1. ordered W0.5Mo0.5Se2, 2D slab: HSE06@PBE ionization potential (IP) 5.35 eV
2. ordered Sn0.5Si0.25Ge0.25Se2, 2D slab, +4.8% biaxial strain in its plane: PBE mean nearest-neighbour distance 2.614 Å, thickness excluding van der Waals radii 3.001 Å, minimum first-shell distance around Sn 2.760 Å, longest Sn–neighbour distance in the first coordination sphere 2.796 Å
3. rhombohedral As1 Cl1 In1 Sc1 [R3m]: r²SCAN+rVV10 wavenumber of the lowest-lying optical phonon at the Brillouin zone centre (negative if imaginary) 45.75 cm⁻¹
4. rhombohedral K4ZnBiAs (potassium zinc bismuth arsenide) [R3m], +0.5% biaxial strain in the (10-10) plane: PBE atomic volume 42.1 Å³/atom
5. Nb5As6 [P63/mcm]: SCAN calculated E_gap 0.00 eV
6. trigonal ordered GaSe0.75S0.25 [P3m1], +5.4% shear strain between [11-20] and [0001]: HSE06@PBE calculated direct band gap 1.611 eV
7. Sr2IrNiO6 [I4/m]: LDA magnetization M 0.00 μB/atom
8. Ba2Cu3O4Cl2 [I4/mmm]: LDA crystallographic density Dx 5.005 g cm⁻³, mean nearest-neighbour distance 2.256 Å, unit-cell parameter a 5.410 Å, length of lattice vector c 13.61 Å, average distance from the Ba site to its 4 nearest neighbors 2.736 Å; vs observed: a = 5.519, c = 13.834 Å (single crystal, single-crystal X-ray diffraction)
9. CaMg2Bi2 [P-3m1]: SevenNet-l3i5 (machine-learned potential) wavenumber of the lowest-lying optical phonon at the Brillouin zone centre (negative if imaginary) 45.21 cm⁻¹
10. orthorhombic AuSn8Sb (gold tin antimonide) [C222]: r2SCAN longest Au–neighbour distance in the first coordination sphere 2.932 Å
11. orthorhombic NdOBr (neodymium oxybromide) [Cmme]: PBEsol atomic volume 19.7 Å³/atom; vs observed: NdOBr (P4/nmm): volume = 20.49 Å³/atom (diffraction)
12. triclinic B1 La1 N2 [P-1], +1.5% biaxial strain in the (010) plane: PBEsol longest La–neighbour distance in the first coordination sphere 3.027 Å, out-of-plane strain ε⊥ for the (010) orientation -1.269 %